First-principles data

According to GW (G0W0 from r2SCAN), monoclinic magnesium acetylide (C2/m, no. 12) has a calculated electronic band gap of 4.1 eV.
At the rMS-RPBEl level, rhombohedral potassium hexafluorobromate (R-3m, no. 166) shows a calculated electronic band gap of 4.0 eV.
According to evGW0@r2SCAN, open-framework silicon (Si24) has a calculated electronic band gap of 1.1 eV. As measured, Si (Cmcm) has a band gap of 1.3 eV (Si24, orthorhombic, direct, approximate value).
According to HSE06, rhombohedral ordered Sn0.125Si0.875 (R3m, no. 160) has a calculated electronic band gap of 0.4 eV.
According to PBEsol+DMFT, rhombohedral chromium(III) chloride (R-3c, no. 167) (cell parameters taken from MoCl3) has a calculated electronic band gap of 1.4 eV. In experiments on unstrained CrCl3 (monoclinic layered, C2/m), the optical gap is 3.1 eV (optical transmission).
According to GW (G0W0 from r2SCAN), rhombohedral InGa5ScP7 (R3m, no. 160) has a calculated electronic band gap of 2.0 eV.
According to HSE06, L12 FePd3 (Pm-3m) (at 7.5 GPa) has a calculated electronic band gap of 0.0 eV. Experimentally, FePd3 (Pm-3m) at ambient pressure has a band gap of 0 eV (a metal, no gap).
According to SOGGA, cubic TiIr2Al (Fm-3m, no. 225) has a calculated electronic band gap of 0.0 eV.
According to r2SCAN, cubic ordered Sn0.5Ge0.5 (F-43m, no. 216) (under 2 GPa pressure) has a calculated electronic band gap of 0.0 eV.
According to r2SCAN+rVV10, Rb2PbZnF6 (Fm-3m) (at 2.5 GPa) has a calculated electronic band gap of 4.4 eV.
According to DSH, Mg3ZnSeTe3 (Cm) (+1.5% biaxial strain in the (100) plane, other dimensions held) has a calculated electronic band gap of 3.0 eV.
At the r2SCAN level, monoclinic PdAu4Sn (C2/m, no. 12) ((010) biaxial strain, ε = +2.25%) shows a calculated electronic band gap of 0.0 eV.
According to r2SCAN, monoclinic CsK2In2I5 (C2/m, no. 12) has a calculated electronic band gap of 2.7 eV.
According to HSE06, cubic LaAu4Zn (F-43m, no. 216) (cell parameters taken from LaPt4Zn) has a calculated electronic band gap of 0.0 eV.
At the r2SCAN50 level, trigonal silicon phosphide (P-3m1, no. 164) shows a calculated electronic band gap of 3.1 eV. As measured, SiP (Cmc21) has a band gap of 1.71 eV.
At the SG4 level, rhombohedral CsK2InCl6 (R3, no. 146) ((0001)-plane biaxial strain: +2%, cell clamped out of plane) shows a calculated electronic band gap of 3.8 eV.